First-principles data

crystal; space group; case; expt.; theory; remark; result
Ag3Cu2Al3; R3m, #160; Hg incorporated on the Al sublattice (next to 9 Al and 3 Cu), 1 out of 12; -; GGA-PBEsol; -; substitution energy 0.6 eV
rock salt zinc oxide; Fm-3m, #225; neutral missing O atom, zinc-rich, 32 atoms/cell; -; mBEEF; doubtful: it includes the strain energy of another functional's geometry; defect formation energy 1.6 eV
(110)-oriented ScHfZnIn surface; P4mm, #99; 6.7 Å thick; -; optB88-vdW; -; work function 3.5 eV
(11-20)-oriented HfCu2 surface; P6/mmm, #191; 8.4 Å thick; -; optB88-vdW; -; calculated Eg 0.0 eV
Ti2Ni2Ga; P4/mbm; (101) surface, 9.6 Å film; -; DFT-LDA; doubtful: it includes the strain energy of another functional's geometry; γ_surf 2.4 J m-2
FeAl2; P4/mmm, #123; -; -; PBEsol+DMFT; -; "largest persistent d-electron local moment in the paramagnet 0.575 Bohr magnetons; instantaneous d-shell moment (maximum over sites) 1.722 Bohr magnetons"
Ca2Cd2P3; C2/m; -; -; GGA-PBEsol; -; calculated Eg 0.5 eV
scheelite-type lutetium orthovanadate; I4_1/a, #88; -; LuVO4 (I41/amd): band gap 3.79 eV (normal-incidence reflectance maximum); HISS; -; "calculated width of the largest electronic gap close to EF 4.899 eV; calculated gap between the highest occupied and lowest unoccupied levels 4.899 eV"
(100)-oriented Ta4Cr surface; I4/m, #87; 3.6 Å thick; -; r2SCAN+rVV10; -; work function 4.1 eV
RbSr2O6I; R-3; Br substituting for I, 1 in 4; -; HSE; -; "calculated width of the largest electronic gap close to EF 3.737 eV; calculated gap between the highest occupied and lowest unoccupied levels 3.737 eV"
FrMnSb; P4/nmm, #129; Ge incorporated on the Sb sublattice, 1 out of 8; -; r²SCAN; -; "cell parameter a 4.759 Å; unit-cell parameter c 9.417 Å; mean dopant–neighbour distance over the 4 closest atoms 2.602 Å; change in average atomic volume -0.989 %"
Mn3N2; I4/mmm; Se substituting for N, 1 in 16; -; GGA-PBEsol; -; "DOS near EF (about ±0.4 eV) 0.673 states/eV per atom; spin polarization around the Fermi energy -4.24 %; total magnetic moment per cell 2.54 Bohr magnetons"